Simulation summary

## HfZrGeTiO$_{8}$ (space group I$\bar{4}$), on the lattice of HfZrGeSiO8
DFT (PBEsol) results
⟨d$_{NN}$⟩: 1.845 Å
average Ti-site bond length (4 nearest neighbors): 1.829 Å

## Hf$_{3}$Ta$_{2}$NbC$_{6}$ (space group C2/m), +2% biaxial strain in the (001) plane
PET-MAD-S 1.6 (machine-learned potential) results
mean atomic volume: 12 Å3/atom

## CuZn$_{3}$O$_{4}$ (space group C2/m)
DFT-LDA results
min. optical phonon freq. at Γ (imag. as negative): 25.59 cm^-1

## PbBi$_{5}$ (space group P$\bar{6}$2m), at 3 GPa
DFT (PBEsol) results
mean atomic volume: 29 Å3/atom

## Heusler TiFe$_{2}$Sn (space group Fm$\bar{3}$m), -2.4% biaxial strain in the (001) plane, other dimensions held
AM05 results
density of states within about 0.2 eV of the Fermi energy: 0.244 states/eV per atom
Fermi-surface average of v$_{F}$: 1.640 10⁵ m/s

## Be$_{2}$PI (space group P3m1), on the lattice of Be2AsI
PBE+D3(BJ) results
bulk elastic modulus: 28 GPa

## CaCd2Sb2 (space group P-3m1)
LAK results
theoretical E$_{gap}$: 0.7 eV

## CaHgF$_{3}$ (space group R3c)
PET-MAD-S 1.6 (machine-learned potential) results
mean atomic volume: 17 Å3/atom

## rhombohedral germanium monoselenide, +2% biaxial strain in the (0001) plane
DFT (PBEsol) results
remark: without LO-TO splitting
ω$_{max}$(Γ): 99 cm^-1
experiment: unstrained GeSe (gamma, hexagonal layered, P63mc): highest zone-centre phonon 269 cm⁻¹ (Raman spectroscopy)

## ordered W$_{0.25}$Mo$_{0.75}$N (space group P$\bar{3}$m1), -2% biaxial strain in the (0001) plane
DFT (PBEsol) results
density of states within about 0.2 eV of the Fermi energy: 0.365 states/eV per atom
E(ε) − E(0): 19.45 meV/atom
mean in-plane stress (negative in compression): -16.39 GPa

## ordered Ge$_{0.6}$Si$_{0.4}$ (space group R3m), +3% biaxial strain in the (100) plane
HSE06 hybrid DFT results
remark: doubtful: the step to a band edge, which was taken from another method's bands, may not hold here
theoretical minimum direct energy gap: 0.907 eV

## Cu$_{2}$ScAlO$_{4}$ (space group P$\bar{3}$m1)
DFT (PBE) results
remark: without LO-TO splitting
ω$_{max}$(Γ): 732 cm^-1

## ordered Cd$_{0.5}$Zn$_{0.5}$SnO$_{3}$ (space group R3), -2.25% biaxial strain in the (10-10) plane, other dimensions held
DFT (PBEsol) results
conduction-band effective mass: 0.19 m₀

## roaldite (tetrairon nitride)
BLYP results
net spin moment: 2.0 Bohr magnetons per atom
experiment: net moment 1.77 μB/atom (from magnetisation measurements)

## Al (aluminum)
EAM (force field) results
Debye characteristic temperature from elastic data: 432.3 K
experiment: Debye temperature 398 K (representative value)

## ordered Mo$_{0.5}$W$_{0.5}$S$_{2}$ (space group P$\bar{6}$m2)
DFT-LDA results
formation energy from the elements: -1.1 eV per atom

## Sr$_{4}$Mn$_{5}$As$_{5}$ (space group Amm2)
DFT (PBE) results
maximum site-projected spin moment: 3.750 Bohr magnetons

## Ta$_{2}$O$_{5}$ (tantala) (space group Pmmn), +3% uniaxial strain along [001]
DFT (PBEsol) results
conduction-band effective mass: 0.54 m₀

## NbMoN2 (space group P-6m2)
RPBE results
remark: doubtful: it includes the strain energy of another functional's geometry
formation energy from the elements: -0.6 eV per atom

## In2Ga4PAs5 (space group Pm), +2.4% biaxial strain in the (001) plane
PET-MAD-S 1.6 (machine-learned potential) results
mean atomic volume: 25 Å3/atom

## LuScAl2O6 (space group Imm2), on the lattice of LaScAl2O6
DFT (PBEsol) results
remark: without LO-TO splitting
ω$_{max}$(Γ): 692 cm^-1

## Ga$_{3}$Sc$_{2}$AlPN$_{5}$ (space group P3)
MACE-MPA-0+D3(BJ) (machine-learned potential) results
mean atomic volume: 13 Å3/atom

## ordered Ta$_{0.5}$Nb$_{0.5}$Al$_{2}$ (space group P2)
DFT-LDA results
density of states within about 0.4 eV of the Fermi energy: 0.750 states/eV per atom

## BaCuGaP$_{2}$ (space group I$\bar{4}$m2)
PET-OMat-S (machine-learned potential) results
mean atomic volume: 21 Å3/atom

## Au$_{4}$N$_{3}$Br$_{2}$Cl (space group C2), -3% uniaxial strain along [100]
r2SCAN meta-GGA results
unit-cell parameter a: 11.11 Å
cell parameter along the b axis: 5.342 Å
c-axis length: 8.094 Å
volumetric mass density: 8.669 g/cc
⟨d$_{NN}$⟩: 2.154 Å
shortest N–X distance (X in the first shell): 1.997 Å

## MoSSe, isolated sheet, +1.6% uniaxial strain in its plane, at right angles to a shortest lattice vector
MS2 results
remark: doubtful
VBM depth below vacuum: 6.2 eV

## cubic SrTiO3 (space group Pm-3m), +3% biaxial strain in the (001) plane
DFT (PBEsol) results
min. optical phonon freq. at Γ (imag. as negative): -228.2 cm^-1
direction-averaged optical dielectric constant: 6.438
experiment: unstrained SrTiO3 (cubic perovskite, Pm-3m): electronic permittivity 5.1 (single crystal, ellipsometry)

## HgZn5Se3Te3 (space group P3m1)
HSEsol results
theoretical E$_{gap}$: 0.4 eV

## Sr3MnTaO7 (space group Aea2)
r2SCAN meta-GGA results
net spin moment: 0.3 Bohr magnetons per atom

## Ga4TeSeS2 (space group P3m1)
optB86b-vdW results
conduction-band effective mass: 0.13 m₀

## ordered PtGe$_{0.25}$Si$_{0.75}$ (space group R3m)
SCAN results
density of states within about 0.2 eV of the Fermi energy: 0.228 states/eV per atom

## K$_{3}$Ta$_{2}$NbS$_{9}$ (space group P4/mmm)
DFT (PBEsol) results
min. optical phonon freq. at Γ (imag. as negative): 14.66 cm^-1